DFT results

Task: estimate the PBEsol result for GaAl5N6 (space group Pm).
Answer: shear modulus (VRH average) 117.0 GPa, Young's modulus E in the Hill approximation 293.6 GPa, Voigt-Reuss-Hill Poisson ratio ν$_{VRH}$ 0.255, calculated Vickers hardness (empirical relation) 17.66 GPa and longitudinal sound speed in the polycrystalline material 9.730 km s⁻¹

Q: What does PET-OMat-S (machine-learned potential) give for WTiN (space group Pmn21)?
A: The shear modulus (VRH average) is 126.8 GPa, the Young's modulus E in the Hill approximation is 326.9 GPa, the Voigt-Reuss-Hill Poisson ratio ν$_{VRH}$ is 0.290, the longitudinal sound speed in the polycrystalline material is 6.194 km s⁻¹, the isotropic aggregate V$_S$ is 3.370 km s⁻¹ and the Debye temperature from elastic wave velocities is 486.4 K.

Task: estimate the Stillinger-Weber (force field) result for ordered ZnS$_{0.8}$Se$_{0.2}$ (space group R3m, rhombohedral).
Answer: shear modulus (VRH average) 27.10 GPa, Young's modulus E in the Hill approximation 73.32 GPa, elastic stiffness coefficient c$_{11}$ 117.8 GPa, elastic stiffness coefficient c$_{12}$ 63.86 GPa, elastic stiffness coefficient c$_{13}$ 63.38 GPa and elastic stiffness coefficient c$_{33}$ 129.9 GPa

Task: estimate the GFN1-xTB (tight binding) result for Ti4NbN5 (space group R-3m).
Answer: shear modulus (VRH average) 110.5 GPa, Young's modulus E in the Hill approximation 286.2 GPa, elastic stiffness coefficient c$_{11}$ 407.4 GPa, elastic stiffness coefficient c$_{12}$ 160.5 GPa, elastic stiffness coefficient c$_{13}$ 152.9 GPa and elastic stiffness coefficient c$_{33}$ 351.2 GPa

Task: estimate the EAM (force field) result for FeCoNi (space group Imm2).
Answer: shear modulus (VRH average) 53.83 GPa and Young's modulus E in the Hill approximation 144.8 GPa
Measurements on FeCoNi (alloy, Fm-3m) find a Young's modulus of 174 GPa (isotropic average from single-crystal sound velocities). Measurements on FeCoNi (fcc, Fm-3m) find a shear modulus of 62.1 GPa.

Q: What does SevenNet-l3i5 (machine-learned potential) give for ordered Ba$_{0.5}$Ca$_{0.5}$HfO$_3$ (space group P4/mmm, tetragonal)?
A: The shear modulus (VRH average) is 88.22 GPa, the Young's modulus E in the Hill approximation is 224.0 GPa, the elastic stiffness coefficient c$_{11}$ is 326.1 GPa, the elastic stiffness coefficient c$_{12}$ is 83.61 GPa, the elastic stiffness coefficient c$_{13}$ is 77.74 GPa and the elastic stiffness coefficient c$_{33}$ is 329.6 GPa.

Task: estimate the PET-OMat-S (machine-learned potential) result for PbCdSeTe (space group R3m, rhombohedral).
Answer: shear modulus (VRH average) 15.27 GPa, Young's modulus E in the Hill approximation 41.19 GPa, elastic stiffness coefficient c$_{11}$ 67.41 GPa, elastic stiffness coefficient c$_{12}$ 36.28 GPa, elastic stiffness coefficient c$_{13}$ 34.95 GPa and elastic stiffness coefficient c$_{33}$ 61.79 GPa

Q: What does PET-MAD-S 1.6 (machine-learned potential) give for Mg4S3Te (space group Cm)?
A: The shear modulus (VRH average) is 18.08 GPa, the Young's modulus E in the Hill approximation is 48.49 GPa, the Voigt-Reuss-Hill Poisson ratio ν$_{VRH}$ is 0.341, the longitudinal sound speed in the polycrystalline material is 5.321 km s⁻¹, the isotropic aggregate V$_S$ is 2.612 km s⁻¹ and the Debye temperature from elastic wave velocities is 298.1 K.

Q: What does SevenNet-0 (machine-learned potential) give for YHF$_2$ (space group P4/mmm, tetragonal)?
A: The shear modulus (VRH average) is 28.32 GPa, the Young's modulus E in the Hill approximation is 75.57 GPa, the elastic stiffness coefficient c$_{11}$ is 191.3 GPa, the elastic stiffness coefficient c$_{12}$ is 12.54 GPa, the elastic stiffness coefficient c$_{13}$ is 22.61 GPa and the elastic stiffness coefficient c$_{33}$ is 184.5 GPa.

Q: What does PET-OMat-S+D3(BJ) (machine-learned potential) give for ordered Sb$_2$S$_{1.5}$Te$_{1.5}$ (space group C2/m, monoclinic)?
A: The shear modulus (VRH average) is 18.03 GPa, the Young's modulus E in the Hill approximation is 45.51 GPa, the Voigt-Reuss-Hill Poisson ratio ν$_{VRH}$ is 0.262, the longitudinal sound speed in the polycrystalline material is 3.142 km s⁻¹, the isotropic aggregate V$_S$ is 1.784 km s⁻¹ and the Debye temperature from elastic wave velocities is 193.8 K.

Task: estimate the LDA result for GaB$_2$As$_2$Sb (space group P3m1, trigonal).
Answer: shear modulus (VRH average) 73.63 GPa, Young's modulus E in the Hill approximation 177.9 GPa, elastic stiffness coefficient c$_{11}$ 202.8 GPa, elastic stiffness coefficient c$_{12}$ 50.70 GPa and elastic stiffness coefficient c$_{13}$ 42.36 GPa

Q: What does GFN1-xTB (tight binding) give for ordered AlP$_{0.375}$As$_{0.625}$ (space group P2, monoclinic)?
A: The shear modulus (VRH average) is 32.33 GPa, the Young's modulus E in the Hill approximation is 83.81 GPa, the Voigt-Reuss-Hill Poisson ratio ν$_{VRH}$ is 0.296, the calculated Vickers hardness (empirical relation) is 4.881 GPa, the longitudinal sound speed in the polycrystalline material is 5.817 km s⁻¹ and the isotropic aggregate V$_S$ is 3.129 km s⁻¹.

Q: What does MACE-MPA-0 (machine-learned potential) give for 3C-Ag?
A: The shear modulus (VRH average) is 26.23 GPa, the Young's modulus E in the Hill approximation is 71.14 GPa, the elastic stiffness coefficient c$_{11}$ is 100.3 GPa, the elastic stiffness coefficient c$_{12}$ is 73.51 GPa and the elastic stiffness coefficient c$_{44}$ is 40.98 GPa.
In experiments on it, the shear modulus is 30 GPa (fcc), the Young's modulus is 76 GPa (fcc, annealed), the C11 is 124 GPa (single crystal, 300 K), the C12 is 93.4 GPa (single crystal, 293 K) and the C44 is 46.1 GPa (A1, single crystal, 298 K, adiabatic).

Task: estimate the PBE result for CaCd2P2 (space group P-3m1).
Answer: shear modulus (VRH average) 34.72 GPa, Young's modulus E in the Hill approximation 86.59 GPa, elastic stiffness coefficient c$_{11}$ 115.0 GPa, elastic stiffness coefficient c$_{12}$ 38.57 GPa and elastic stiffness coefficient c$_{13}$ 30.51 GPa

Task: estimate the PBE result for B20 RuSi.
Answer: shear modulus (VRH average) 100.7 GPa, Young's modulus E in the Hill approximation 259.9 GPa, elastic stiffness coefficient c$_{11}$ 292.9 GPa, elastic stiffness coefficient c$_{12}$ 163.4 GPa and elastic stiffness coefficient c$_{44}$ 135.4 GPa

Task: estimate the PET-OMat-S (machine-learned potential) result for ordered Mg$_{0.5}$Cd$_{0.5}$WO$_4$ (space group P2, monoclinic).
Answer: shear modulus (VRH average) 52.72 GPa, Young's modulus E in the Hill approximation 138.6 GPa, Voigt-Reuss-Hill Poisson ratio ν$_{VRH}$ 0.314, longitudinal sound speed in the polycrystalline material 5.250 km s⁻¹, isotropic aggregate V$_S$ 2.732 km s⁻¹ and Debye temperature from elastic wave velocities 393.3 K

Task: estimate the MACE-MPA-0 (machine-learned potential) result for bcc V.
Answer: shear modulus (VRH average) 20.27 GPa, Young's modulus E in the Hill approximation 58.67 GPa, elastic stiffness coefficient c$_{11}$ 270.5 GPa, elastic stiffness coefficient c$_{12}$ 142.4 GPa and elastic stiffness coefficient c$_{44}$ 6.92 GPa
When V (Im-3m) is measured, the shear modulus is 47.1 GPa, the Young's modulus is 131 GPa (bcc, 298 K), the C11 is 232 GPa (bcc), the C12 is 119.4 GPa (0 K, adiabatic) and the C44 is 43 GPa (bcc, single crystal, 300 K, adiabatic).

Q: What does LDA give for Cs$_2$CdPbF$_6$ (space group Fm-3m, cubic)?
A: The shear modulus (VRH average) is 22.84 GPa, the Young's modulus E in the Hill approximation is 61.57 GPa, the elastic stiffness coefficient c$_{11}$ is 132.8 GPa, the elastic stiffness coefficient c$_{12}$ is 34.85 GPa and the elastic stiffness coefficient c$_{44}$ is 12.93 GPa.

Q: What does PBEsol give for KLaHfO$_4$ (space group P4/nmm, tetragonal)?
A: The shear modulus (VRH average) is 43.99 GPa, the Young's modulus E in the Hill approximation is 114.2 GPa, the elastic stiffness coefficient c$_{11}$ is 178.7 GPa, the elastic stiffness coefficient c$_{12}$ is 33.01 GPa and the elastic stiffness coefficient c$_{13}$ is 74.68 GPa.

Task: estimate the MACE-MPA-0 (machine-learned potential) result for ordered WGe$_{0.5}$Si$_{0.5}$O$_4$ (space group Cmmm, orthorhombic).
Answer: shear modulus (VRH average) 81.33 GPa, Young's modulus E in the Hill approximation 215.9 GPa, Voigt-Reuss-Hill Poisson ratio ν$_{VRH}$ 0.327, longitudinal sound speed in the polycrystalline material 6.358 km s⁻¹, isotropic aggregate V$_S$ 3.222 km s⁻¹ and Debye temperature from elastic wave velocities 490.5 K

Q: What does PBEsol give for cubic PbZrO3 (space group Pm-3m)?
A: The shear modulus (VRH average) is 82.71 GPa, the Young's modulus E in the Hill approximation is 213.2 GPa, the elastic stiffness coefficient c$_{11}$ is 324.0 GPa, the elastic stiffness coefficient c$_{12}$ is 90.90 GPa and the elastic stiffness coefficient c$_{44}$ is 65.56 GPa.
Experiment gives it a C11 of 212 GPa (cubic perovskite, single crystal, paraelectric phase, 151 K above Tc, slightly clamped, Brillouin light scattering) and a C44 of 71.3 GPa (cubic perovskite, single crystal, paraelectric phase, about 151 K above the antiferroelectric transition, Brillouin light scattering).

Q: What does PBE give for CuBr (space group F-43m) (on the lattice of CuCl)?
A: The shear modulus (VRH average) is 3.68 GPa, the Young's modulus E in the Hill approximation is 10.91 GPa, the elastic stiffness coefficient c$_{11}$ is 95.06 GPa, the elastic stiffness coefficient c$_{12}$ is 92.05 GPa and the elastic stiffness coefficient c$_{44}$ is 6.60 GPa.
In experiments on unstrained CuBr (F-43m), the C11 is 43.5 GPa, the C12 is 34.9 GPa and the C44 is 14.7 GPa.

Task: estimate the PBEsol result for wurtzite AlN (with the lattice vectors of GaN).
Answer: shear modulus (VRH average) 115.7 GPa, Young's modulus E in the Hill approximation 273.9 GPa, elastic stiffness coefficient c$_{11}$ 319.3 GPa, elastic stiffness coefficient c$_{12}$ 80.11 GPa and elastic stiffness coefficient c$_{13}$ 48.60 GPa
Experiment gives unstrained AlN (P63mc) a shear modulus of 131 GPa (ceramic, average over several tests, plate impact tests), a Young's modulus of 330 GPa (substrate ceramic), a C12 of 140 GPa and a C13 of 100 GPa. Experiment gives unstrained AlN (wurtzite, P63mc) a C11 of 411 GPa (single crystal, Brillouin scattering).

Q: What does LDA give for Rb$_4$SnS$_4$ (space group P-43m, cubic) (with the lattice vectors of Cs$_4$SnS$_4$)?
A: The shear modulus (VRH average) is 6.27 GPa, the Young's modulus E in the Hill approximation is 15.83 GPa, the elastic stiffness coefficient c$_{11}$ is 21.94 GPa, the elastic stiffness coefficient c$_{12}$ is 5.70 GPa and the elastic stiffness coefficient c$_{44}$ is 5.27 GPa.

Task: estimate the PBEsol result for Ba$_8$Bi$_4$OH$_2$ (space group I4/mmm, tetragonal).
Answer: shear modulus (VRH average) 20.43 GPa, Young's modulus E in the Hill approximation 50.99 GPa, elastic stiffness coefficient c$_{11}$ 65.67 GPa, elastic stiffness coefficient c$_{12}$ 19.43 GPa and elastic stiffness coefficient c$_{13}$ 16.70 GPa

Q: What does PBEsol give for KInSn (space group F-43m, cubic)?
A: The shear modulus (VRH average) is 14.68 GPa, the Young's modulus E in the Hill approximation is 37.04 GPa, the elastic stiffness coefficient c$_{11}$ is 52.63 GPa, the elastic stiffness coefficient c$_{12}$ is 12.56 GPa, the elastic stiffness coefficient c$_{44}$ is 11.90 GPa and the Voigt-Reuss-Hill Poisson ratio ν$_{VRH}$ is 0.262.

Q: What does PBE give for Cd$_2$AsI (space group P3m1, trigonal)?
A: The shear modulus (VRH average) is 5.84 GPa, the Young's modulus E in the Hill approximation is 15.60 GPa, the elastic stiffness coefficient c$_{11}$ is 49.26 GPa, the elastic stiffness coefficient c$_{12}$ is 27.94 GPa, the elastic stiffness coefficient c$_{13}$ is 4.23 GPa and the elastic stiffness coefficient c$_{33}$ is 12.91 GPa.

Q: What does SevenNet-0 (machine-learned potential) give for Ba$_2$TaSnO$_6$ (space group P4/mmm, tetragonal)?
A: The shear modulus (VRH average) is 68.13 GPa, the Young's modulus E in the Hill approximation is 165.0 GPa, the elastic stiffness coefficient c$_{11}$ is 233.3 GPa, the elastic stiffness coefficient c$_{12}$ is 59.55 GPa, the elastic stiffness coefficient c$_{13}$ is 35.69 GPa and the elastic stiffness coefficient c$_{33}$ is 152.1 GPa.

Task: estimate the GFN1-xTB (tight binding) result for ordered AlP$_{0.25}$As$_{0.75}$ (space group I-42m, tetragonal).
Answer: shear modulus (VRH average) 30.71 GPa, Young's modulus E in the Hill approximation 80.13 GPa, elastic stiffness coefficient c$_{11}$ 94.72 GPa, elastic stiffness coefficient c$_{12}$ 55.17 GPa, elastic stiffness coefficient c$_{13}$ 55.51 GPa and elastic stiffness coefficient c$_{33}$ 93.69 GPa

Q: What does SevenNet-l3i5 (machine-learned potential) give for MnCoFe$_3$Ni$_3$ (space group P-4m2, tetragonal) (remark: not the ground state)?
A: The shear modulus (VRH average) is 63.00 GPa, the Young's modulus E in the Hill approximation is 155.6 GPa, the elastic stiffness coefficient c$_{11}$ is 130.0 GPa, the elastic stiffness coefficient c$_{12}$ is 81.78 GPa, the elastic stiffness coefficient c$_{13}$ is 77.08 GPa and the elastic stiffness coefficient c$_{33}$ is 148.5 GPa.

Q: What does PBEsol give for rock salt LaP?
A: The shear modulus (VRH average) is 46.50 GPa, the Young's modulus E in the Hill approximation is 116.4 GPa, the elastic stiffness coefficient c$_{11}$ is 181.1 GPa, the elastic stiffness coefficient c$_{12}$ is 26.44 GPa and the elastic stiffness coefficient c$_{44}$ is 32.66 GPa.

Task: estimate the PET-OMat-S (machine-learned potential) result for ordered Mn$_3$Sn$_{0.5}$Ge$_{0.5}$C (space group P4/mmm, tetragonal).
Answer: shear modulus (VRH average) 66.18 GPa, Young's modulus E in the Hill approximation 165.0 GPa, elastic stiffness coefficient c$_{11}$ 254.4 GPa, elastic stiffness coefficient c$_{12}$ 58.85 GPa, elastic stiffness coefficient c$_{13}$ 35.57 GPa and elastic stiffness coefficient c$_{33}$ 215.7 GPa